Simulation summary

YAl2Ge2 (P-3m1), neutral Al-on-Y antisite, 30-atom cell by PBEsol => density of states within about 0.4 eV of the Fermi level 0.289 states/eV per atom
Ge1 W1 (P2_13), phosphorus atom occupying a germanium lattice site, 25% P doping by PBE => density of states within about 0.4 eV of the Fermi level 0.603 states/eV per atom
C5 Ti4 W1 (R-3m), phosphorus atom occupying a carbon lattice site (site 2 of 3), 20% P doping by PBEsol => density of states within about 0.4 eV of the Fermi level 0.364 states/eV per atom
ordered W1.5Mo0.5AlN3 (Cm) by optB88-vdW => density of states within about 0.4 eV of the Fermi level 0.266 states/eV per atom
Si2CGe (Pmm2), Sb substituting for Si (next to 2 Ge and 2 Si), 1 in 16 by PBE+rVV10L => density of states within about 0.4 eV of the Fermi level 0.153 states/eV per atom
C1 N2 Ti3 (Immm), neutral missing titanium atom (site 1 of 2), 30-atom supercell by PBEsol => density of states within about 0.4 eV of the Fermi level 0.271 states/eV per atom
AlB2-type yttrium diboride, neutral carbon in an interstitial position, 36-atom supercell at -1% (0001) epitaxial strain by r²SCAN => density of states within about 0.4 eV of the Fermi level 0.278 states/eV per atom
C1 Hf1 N1 Nb1 (R3m), neutral hafnium-on-niobium antisite, 28-atom supercell by PBE => density of states within about 0.4 eV of the Fermi level 0.288 states/eV per atom
Hf1 Rh1 Si1 (P-62m) by LDA => density of states within about 0.4 eV of the Fermi level 0.553 states/eV per atom
Co9 Eu1 Si2 (I4_1/amd) by PBEsol (remark: doubtful) => density of states within about 0.4 eV of the Fermi level 1.642 states/eV per atom, spin polarisation near the Fermi level -1.96 %
Ag2 Li1 (P-3m1), gallium atom occupying a lithium lattice site, 1 of 9 replaced by PBE+D4 => density of states within about 0.4 eV of the Fermi level 0.271 states/eV per atom
Co2 Ni1 Si6 (P-3m1), antimony atom occupying a silicon lattice site (next to 1 Co and 3 Ni), 1 of 24 replaced by r²SCAN => density of states within about 0.4 eV of the Fermi level 0.200 states/eV per atom
NbMoSe2S2 (P3m1), neutral Mo-on-Nb antisite, 24-atom cell by PBE+D3(BJ) (remark: doubtful) => density of states within about 0.4 eV of the Fermi level 0.323 states/eV per atom
Hf1 Se4 Sn1, ultrathin sheet by rSCAN => density of states within about 0.4 eV of the Fermi level 0.174 states/eV per atom
As1 Cu1 Si1 Zr1 (P4/nmm), hafnium atom occupying a zirconium lattice site, 1 of 8 replaced by PBEsol => density of states within about 0.4 eV of the Fermi level 0.194 states/eV per atom
TaFe (Pm-3m) by LDA => density of states within about 0.4 eV of the Fermi level 0.901 states/eV per atom, spin polarisation near the Fermi level 46.11 %, shear modulus (Hill average) 70.33 GPa, Young's modulus (Hill average) 193.9 GPa, largest spin moment on one atom 0.931 μB, energy of mixing from Ta and Fe in the Im-3m structure -211.4 meV/atom [observed: Ta0.5Fe0.5 (alloy, R-3m): Young's modulus 271 GPa (nanoindentation)]
S5 Se1 Sn2 Ta1, neutral missing selenium atom in a sheet, 36-atom supercell by r²SCAN => density of states within about 0.4 eV of the Fermi level 0.160 states/eV per atom
C4 Nb2 Ta1 Ti1 (P2/m) by r²SCAN+D3(BJ)-ATM+SOC => density of states within about 0.4 eV of the Fermi level 0.324 states/eV per atom
C1 Cu1 Mn3 (R-3m) by AM05 => density of states within about 0.4 eV of the Fermi level 0.995 states/eV per atom, spin polarisation near the Fermi level -0.77 %, largest spin moment on one atom 2.097 μB
S1 Se1 Ti1 (P-3m1), neutral missing selenium atom, 24-atom supercell by PBE+D3(BJ) (remark: doubtful) => density of states within about 0.4 eV of the Fermi level 0.429 states/eV per atom
Si4CGe3 (Amm2) by PBE => density of states within about 0.4 eV of the Fermi level 0.118 states/eV per atom
B1 Hf1 N1 Ti1 (R3m), carbon atom occupying a nitrogen lattice site, 14.3% C doping by RPBE => density of states within about 0.4 eV of the Fermi level 0.249 states/eV per atom
Ca1 Hf1 Ir1 Zn1 (F-43m) by PBE => density of states within about 0.4 eV of the Fermi level 0.547 states/eV per atom
TaS2, sheet by LDA => density of states within about 0.4 eV of the Fermi level 0.632 states/eV per atom